Simulation summary

At the LDA level, HfMoN2 (P-3m1) shows a volume of 10.5 A^3/atom. As measured, Cr2Zr (Fd-3m) has a volume of 15.65 Å³/atom (diffraction). According to GGA-PBEsol, C15 Cr$_{2}$Zr (Fd$\bar{3}$m, #227) has a volume of 14.6 A^3/atom.